Computed values

formula & symmetry & case & theory & remark & result & observed \\
\hline
SrSnO$_{2}$ & P4mm, tetragonal & - & LDA & - & lowest optical phonon at the zone centre (negative if imaginary) 141.9 cm⁻¹ & - \\
wurtzite silicon carbide & - & +1.5% equibiaxial strain in (0001) & GFN1-xTB (tight binding) & - & volume 11.6 Å³/atom & unstrained SiC (P63mc): volume 10.34 Å³/atom (diffraction) \\
BaSrCaMgSn$_{2}$O$_{8}$ & P3m1, trigonal & - & PBE & - & volume 15.6 Å³/atom & - \\
CoPdGeSi & Pmm2 & - & PBE & doubtful & density of states within about 0.2 eV of the Fermi level 0.527 states/eV per atom & - \\
tetragonal SRO & I4/mcm, tetragonal & -1.6% equibiaxial strain in (001) & MACE-MPA-0 (machine-learned potential) & - & volume 12.4 Å³/atom & unstrained SrRuO3 (Pnma): volume 12.08 Å³/atom (diffraction) \\
TiNiGePb & Pmn21 & - & MS2 & doubtful: it includes the strain energy of another functional's geometry & energy of formation -0.24 eV/atom & - \\
Y3Fe3Ga8 & Immm & - & PBE & - & lattice constant a 4.236 Å; lattice constant b 9.250 Å; lattice constant c 12.50 Å & - \\
tungsten diarsenide & I4/mmm, tetragonal & - & PBE & - & energy of formation 0.22 eV/atom & - \\
D019 trititanium aluminide & - & -0.75% equibiaxial strain in (0001) & r²SCAN & - & volume 16.4 Å³/atom & unstrained Ti3Al (P63/mmc): volume 16.72 Å³/atom (300 K, diffraction) \\
beta-tridymite SiO2 & P63/mmc & +0.8% uniaxial strain along [0001] & RPBE & - & theoretical smallest direct gap 5.812 eV & unstrained SiO2 (P42/mnm): optical gap 8.75 eV (single crystal, 290 K, optical absorption threshold) \\
ZnGaS$_{2}$Cl & P2/m, monoclinic & - & LDA & - & volume 19.1 Å³/atom & - \\
WMoO$_{6}$ & P2$_{1}$, monoclinic & -2% equibiaxial strain in (001) & PBEsol & - & lattice constant a 3.822 Å; lattice constant b 7.449 Å; lattice constant c 7.655 Å; density 5.726 g/cm³; mean distance to the nearest neighbour 1.785 Å; shortest distance from O to its first shell of neighbours 1.750 Å & - \\
VSe2 & - & sheet, on the lattice of VS2 & LDA & - & work function 5.12 eV & - \\
Zr$_{2}$VWSe$_{8}$ & - & atomically thin sheet & r²SCAN & not the ground state; doubtful & net moment 0.18 μB/atom & - \\
SnGeO$_{4}$ & Pnc2, orthorhombic & - & LAK & - & theoretical band gap 2.00 eV & - \\
K$_{3}$NbO$_{8}$ & I$\bar{4}$2m, tetragonal & +3.6% equibiaxial strain in (100) & MACE-MPA-0 (machine-learned potential) & - & energy relative to the unstrained cell 7.060 meV/atom; mean in-plane stress, positive in tension 1.863 GPa & - \\
HgCdSe$_{2}$ & P3m1, trigonal & - & PBE & - & energy of formation -0.48 eV/atom & - \\
Na$_{2}$MgGeO$_{4}$ & C2/m, monoclinic & +1.5% equibiaxial strain in (001) & PET-OMAD-S (machine-learned potential) & - & energy relative to the unstrained cell 3.432 meV/atom; mean in-plane stress, positive in tension 3.435 GPa & - \\
lithium bromide & P6$_{3}$/mmc, hexagonal & - & RPBE+D3 & - & lowest optical phonon at the zone centre (negative if imaginary) 68.69 cm⁻¹; mean electronic relative permittivity 3.345; long-wavelength refractive index (mean over directions) 1.829; birefringence (extraordinary less ordinary index) -0.005 & LiBr (NaCl type, Fm-3m): refractive index 1.784 (at 589 nm, 291 K); LiBr (phase not stated): electronic permittivity 3.17 (4 K) \\
Ga$_{3}$PAs$_{2}$ & Cmc2$_{1}$, orthorhombic & - & PET-MAD-S 1.6 (machine-learned potential) & - & volume 21.9 Å³/atom & - \\
bcc iron & Im$\bar{3}$m, cubic & - & PBE & - & bulk modulus 197 GPa & bulk modulus 170 GPa (isothermal) \\
Sr2LaRuO6 & R-3 & -3% biaxial strain in the (11-20) plane & MACE-MPA-0 (machine-learned potential) & - & energy relative to the unstrained cell 16.32 meV/atom; mean in-plane stress, positive in tension -6.011 GPa & - \\
ZrSSe & - & atomically thin sheet, -1.6% in-plane biaxial strain & HSE06@PBE & - & theoretical band gap 1.27 eV & - \\
ZnPbS$_{2}$ & P4/mmm, tetragonal & - & PBEsol & - & density of states within about 0.2 eV of the Fermi level 0.201 states/eV per atom; mean Fermi velocity 7.217 10⁵ m/s & - \\